| Crystal | Symmetry | observed | Functional | Result |
|---|---|---|---|---|
| double perovskite WMgSr₂O₆ | I4/m, no. 87 | optical gap = 3.6 eV (at room temperature, from the onset of optical absorption) | HSE06 hybrid DFT | theoretical smallest direct band-gap energy E_g,dir 4.50 eV |
| CsGe₃As₃ | Pnma, no. 62 | - | r²SCAN+rVV10 | net magnetic moment μ 0.00 μ_B/atom |
| NbBO₄ | I4₁/amd, no. 141 | - | r²SCAN+rVV10 | bulk modulus 286 GPa |
| ZnHf₂(116) | I4/mmm, no. 139 | - | r2SCAN meta-GGA | surface energy γ 2.08 J/m2 |
| NiCoSi₄ | R3̄m, no. 166 | - | the RPA on formation and cohesion (on r²SCAN's orbitals) | E_coh (RPA) 4.72 eV/atom |
| Na₃FeB₂O₆ | P2₁/c, no. 14 | - | r²SCAN+U | net magnetic moment μ 0.00 μ_B/atom |
| NaMg4As3 | P4/mmm | - | r2SCAN meta-GGA | net magnetic moment μ 0.00 μ_B/atom |
| Cr₃Fe₂MgO₈ | R3m, no. 160 | - | spin-polarised G0W0 from HSE06 (with PBEsol+U's spin-orbit coupling added) | exchange splitting of the conduction band minimum from G0W0 on top of HSE06 including spin-orbit coupling 0.00 eV; HSE06+G0W0 band gap with spin-orbit coupling 2.48 eV; HSE06+G0W0+SOC energy of the lowest empty d level relative to the conduction band minimum 0.00 eV |
| Mn2FeCoP2 | Pmc21 | - | r2SCAN meta-GGA | bulk modulus 154 GPa |
| Au₃Zr₅ | P4/mmm, no. 123 | - | r2SCAN meta-GGA | ΔH_f -0.46 eV/atom |
| BaSi4O9 | P-6c2 | - | r2SCAN meta-GGA | bulk modulus 147 GPa |
| YAsSe | P4/nmm, no. 129 | - | r²SCAN+rVV10 | D_calc 6.11 g/cm^3; decomposition energy (negative if stable) 21 meV atom⁻¹; crystal binding energy relative to isolated atoms 5.04 eV/atom; DOS at E_F 0.12 per eV per atom |
| rock salt CaS | Fm3̄m, no. 225 | cohesive energy = 228 kcal/mol (298 K) | diffusion Monte Carlo on cohesion (with LDA's fixed nodes) | E_coh (DMC) 4.84 eV/atom |
| RbAsO₂ | Pbcm, no. 57 | volume = 19.13 Å³/atom (diffraction) | r²SCAN+rVV10 | atomic volume 19.0 A^3/atom |
| α-Na₃PS₄ | - | Na3PS4 (cubic, I-43m): density = 2.2 g/cm³ (approximate value) | r²SCAN+rVV10 | D_calc 2.28 g/cm^3; decomposition energy (negative if stable) -51 meV atom⁻¹; crystal binding energy relative to isolated atoms 3.47 eV/atom |
| Au₂Rb₆Se(114) | Immm, no. 71 | - | r²SCAN+rVV10 | surface energy γ 0.26 J/m2 |